Computed values

compound & symmetry & system & functional & remark & result & measured \\
\hline
ScVO$_4$ & P2$_1$ & - & r2SCAN & - & compression modulus 151 GPa & ScVO4 (zircon, I41/amd): bulk modulus 178 GPa (300 K, high-pressure powder XRD) \\
TiMn2C2 & R-3m & - & r2SCAN & - & density 5.91 g/cc; cohesive energy 5.67 eV/atom; density of states at the Fermi level 0.339 per eV per atom & - \\
NaCrP2S6 & Fdd2 & - & r2SCAN & - & formation energy from the elements -0.72 eV/atom & - \\
Ba$_2$InF$_7$ & Pna2$_1$ & - & r2SCAN & - & formation energy from the elements -3.68 eV/atom & - \\
LaCuTe$_2$ & P2$_1$/c & non-spin-polarized & r2SCAN & - & density 6.70 g/cc; cohesive energy 4.28 eV/atom & - \\
Na6Mn2AlO3F7 & P3m1 & - & r²SCAN+U & - & formation energy from the elements -2.84 eV/atom & - \\
Fe$_2$Al$_5$Ge$_3$ & P3m1 & - & r2SCAN & the magnetic order is undecided & site magnetic moment (max.) 2.69 μB; magnitude of the spin polarization at the Fermi level 2 %; magnetic energy difference ΔE = E$_{other}$ − E$_{FM}$ (lowest-energy other order) 0.0 meV per magnetic atom & - \\
Ga$_2$WN$_4$ & R$\bar{3}$ & non-spin-polarized & r2SCAN & - & density 6.56 g/cc; cohesive energy 5.17 eV/atom & - \\